Computed values

Formula & Space group & Functional & Result & experiment \\
\hline
trigonal LaFeTeO6 & P-31c, No. 163 & hybrid DFT (HSE06) & calculated minimum direct band gap 3.85 eV; calculated fundamental gap including spin–orbit effects 3.78 eV & - \\
tetragonal KNaEuNbO5 & P4/nmm, No. 129 & hybrid DFT (HSE06) & calculated minimum direct band gap 3.50 eV & - \\
B20 ruthenium monosilicide & - & r²SCAN0 & calculated minimum direct band gap 1.63 eV; calculated fundamental gap including spin–orbit effects 1.40 eV; mass per unit volume 8.46 g/cc; energy relative to competing phases -121 meV/atom & band gap 0.31 eV (activated resistivity), density 8.3 g/cm³ (cubic, T^4) \\
rhombohedral zinc(II) sulfide (ZnS) & R3m, No. 160 & hybrid DFT (HSE06) & calculated minimum direct band gap 3.44 eV & ZnS (β, F-43m): band gap 3.6 eV (0 K) \\
monoclinic ZnSb2F8 & C2/m, No. 12 & hybrid DFT (HSE06) & calculated minimum direct band gap 5.84 eV & - \\
tetragonal CuPS3 & P42/mnm, No. 136 & DFT (r2SCAN) & calculated minimum direct band gap 1.52 eV & band gap 2.2 eV (298 K, UV-vis diffuse reflectance) \\
monoclinic Mg3HgO4 & Cm, No. 8 & hybrid DFT (HSE06) & calculated minimum direct band gap 2.21 eV & - \\
rhombohedral GeSiO3 & R-3, No. 148 & HSE06+D3 & calculated minimum direct band gap 4.77 eV; mass per unit volume 4.13 g/cc; energy relative to competing phases 129 meV/atom & - \\
Rb5AuI4 & I4/mmm & hybrid DFT (HSE06) & calculated minimum direct band gap 3.52 eV & - \\
Cu2CdGeTeSe3 & Cm & B3LYP & calculated minimum direct band gap 0.84 eV; mass per unit volume 5.38 g/cc; energy relative to competing phases 10 meV/atom & - \\
monoclinic La5V2O12 & C2, No. 5 & r²SCAN+U & calculated minimum direct band gap 1.57 eV & - \\
Y2GeO5 & C2/c & hybrid DFT (HSE06) & calculated minimum direct band gap 5.87 eV; calculated fundamental gap including spin–orbit effects 5.86 eV & - \\
monoclinic Cu2SiS3 & Cc, No. 9 & r²SCANh & calculated minimum direct band gap 2.40 eV; mass per unit volume 3.98 g/cc; energy relative to competing phases -15 meV/atom & band gap 2.56 eV (powder), density 3.63 g/cm³ (low-temperature) \\
K3PS4 & Pnma & hybrid DFT (HSE06) & calculated minimum direct band gap 4.03 eV & - \\
spinel magnesium thioaluminate & - & hybrid DFT (HSE06) & calculated minimum direct band gap 3.54 eV & MgAl2S4 (Pnma): optical gap 4.33 eV (at 13 K, by optical absorption, on a single crystal) \\
cubic strontium dinitrate (Sr(NO3)2) & Pa-3, No. 205 & hybrid DFT (HSE06) & calculated minimum direct band gap 5.88 eV & - \\